Calculated properties

At the PBE0 level, Zn2SiO4(010) [Pbam, No. 55] (4.7 Å film) shows a calculated energy band gap of 4.1 eV. When bulk Zn2SiO4 (willemite, R-3) is measured, the band gap is 5.4 eV. At the PBE level, the (101) surface of tetragonal TlSe [I4/mcm] (5.4 Å film) shows a calculated energy band gap of 0.9 eV. In experiments on bulk TlSe (I4/mcm), the band gap is 0.74 eV (298 K). At the PBE level, α-cristobalite SiO2 [P41212] shows a calculated energy band gap of 5.5 eV. In experiments on SiO2 (phase not stated), the band gap is 9.2 eV. At the AM05 level, Ag2W3(010) [Fmmm, No. 69] (6.7 Å film) shows a calculated energy band gap of 0.0 eV. According to PBEsol, Hg4MgTe5(100) [I-4m2, No. 119] (4.6 Å film) has a calculated energy band gap of 1.3 eV. According to r2SCAN+rVV10, Se [C2] has a calculated energy band gap of 1.1 eV. In experiments on Se (hexagonal tellurium structure), the band gap is 1.8 eV (298 K). According to HSE03, a nanosheet of O1-NiO2 (1 layer) has a calculated energy band gap of 2.7 eV. At the GW (G₀W₀@PBE) level, Ge3SiO8 [P2/m, No. 10] shows a calculated energy band gap of 4.3 eV. According to PBE, K2HgAs [P63/mmc] has a calculated energy band gap of 0.0 eV. According to HSE03, ZnGaScO4(11-20) [R3m, No. 160] (4.9 Å film) has a calculated energy band gap of 3.8 eV. According to PBE, a (010)-cut slab of Al2GaN3 (about 14 Å thick ({110} on the underlying cubic axes), with Sc for the outermost Al) has a calculated energy band gap of 1.4 eV. At the HSE06@PBE level, CdTe(110) (6.9 Å film) shows a calculated energy band gap of 2.2 eV. Experimentally, bulk CdTe (sphalerite, F-43m) has a band gap of 1.5 eV (at Γ). According to PBEsol, Al2Y2GeSi(010) [Amm2, No. 38] (4.0 Å film) has a calculated energy band gap of 0.0 eV. At the HSE06@PBE level, Ge2N2O(010) [Cmc21, No. 36] (5.8 Å film) shows a calculated energy band gap of 2.6 eV. According to PBE, Zn2HgMgO4(11-20) [P3m1, No. 156] (5.0 Å film) has a calculated energy band gap of 1.2 eV. According to LDA, Ga2TeSe [R3m] has a calculated energy band gap of 0.2 eV. Experimentally, GaTe0.5Se0.5 (alloy, monoclinic, C2/m) has a band gap of 1.8 eV (nanostructure, photoluminescence).